Calculated properties

[r²SCAN] Na2CuF4 [P21/c], +1.2% biaxial strain in the (010) plane: lattice constant a = 3.296 Å, lattice constant b = 9.077 Å, lattice constant c = 5.637 Å, density = 3.656 g/cm³, mean distance to the nearest neighbour = 2.018 Å, shortest distance from F to its first shell of neighbours = 1.899 Å; vs experiment: Na2CuF4 (P21/c): a = 3.267 Å (single crystal, single-crystal X-ray diffraction, on the paper's own axes)
[MS2] Zn₂Hg₂SSe₂Te [Amm2, orthorhombic], in the Zn₂Cd₂SSe₂Te lattice: calculated band gap = 0.0 eV